tetragonal Na2AgAsTe4 [No. 82] by HSE06 → theoretical minimum vertical band gap 1.188 eV, harmonic mean of the directional hole effective masses 1.812 mₑ
monoclinic KCuH2 [No. 12], +3% [001] uniaxial strain by HSE06 → theoretical minimum vertical band gap 2.557 eV
alpha-CF4 [C2/c], at 4 GPa by HSE06+D3 → theoretical minimum vertical band gap 12.65 eV
Rb2ZrCl6 [R-3], +2.4% biaxial strain in the (11-20) plane by HSE06+D3(BJ) → theoretical minimum vertical band gap 4.866 eV, strain energy 3.094 meV/atom, average of the two in-plane principal stresses (tension taken as positive) 0.709 GPa
AcScF6 [R-3m], at 8 GPa by HSE06 → theoretical minimum vertical band gap 9.056 eV
elpasolite cesium sodium yttrium fluoride [No. 225] by evGW0@r2SCAN → theoretical minimum vertical band gap 11.07 eV
orthorhombic elemental nitrogen (N) [No. 20], 1 GPa by HSE06+D3 → theoretical minimum vertical band gap 9.535 eV; vs experimental value: N2 (Pa-3): optical gap 8.5 eV (film, 6 K, VUV absorption)
skippenite (Bi2Se2Te) [No. 166] by r2SCANh → theoretical minimum vertical band gap 1.392 eV; vs experimental value: Bi2Se2Te (alloy, R-3m): band gap 0.25 eV (ARPES at 10-80 K)
rhombohedral YSbO3 [No. 160], 1.5 GPa by r2SCAN+D3(BJ)-ATM+SOC → theoretical minimum vertical band gap 4.087 eV
ScAlN2 [P3m1], +1% biaxial strain in the (11-20) plane by HSE06 → theoretical minimum vertical band gap 4.419 eV
RbMgSbI6 [P312], at 8 GPa by RS-DDH → theoretical minimum vertical band gap 3.040 eV
GeSi5C6 [P-4m2], on the lattice of SnSi5C6 by M11 → theoretical minimum vertical band gap 7.054 eV